According to PBEsol, rhombohedral Al₂AgNi (R3m) (-1.5% biaxial strain in the (0001) plane) has a mean density of states in a window of roughly ±0.2 eV centred on E_F of 0.446 states/eV per atom, an avg. Fermi velocity v_F of 5.427 10⁵ m/s and a mean biaxial stress (tension positive) of -3.537 GPa.
According to vdW-DF-C09, monoclinic Sc₄SeTe₅ (Cm) has a hole effective mass (harmonic mean over directions) of 0.462 m0.
At the r2SCANh level, tetragonal Sn₃Zn₂HgP₆ (P4̄m2) shows a calculated min. direct gap of 0.807 eV.
According to PBEsol, cubic Li₂O (Pn3̄m) (remark: doubtful: the cell is unstable against strain in DFT) has an elastic constant C11 of 47.33 GPa, an elastic constant C12 of 56.52 GPa and an elastic constant C44 of 32.36 GPa.
According to SevenNet-l3i5 (machine-learned potential), hexagonal CuAl (P6̄m2) (+2.4% biaxial strain in the (0001) plane, other dimensions held) (remark: without LO-TO splitting) has a highest Γ-point phonon frequency of 275 cm⁻¹.
According to LDA, trigonal ReTaSe₃Te (P3m1) has a mean density of states in a window of roughly ±0.2 eV centred on E_F of 0.852 states/eV per atom and a maximum site-projected spin moment of 0.000 Bohr magnetons.
At the r2SCAN+rVV10 level, rhombohedral Bi₂Se₃ (remark: without LO-TO splitting) shows a highest Γ-point phonon frequency of 183 cm⁻¹. Experimentally, it has a highest zone-centre phonon of 178.2 cm⁻¹ (rhombohedral tetradymite, single crystal, 10 K, Raman scattering).
According to LDA, hexagonal NbMnS₄ (P6̄m2) (remark: not the ground state) has a mean density of states in a window of roughly ±0.2 eV centred on E_F of 0.709 states/eV per atom, a spin polarisation near the Fermi level of 26.28 % and a maximum site-projected spin moment of 1.116 Bohr magnetons.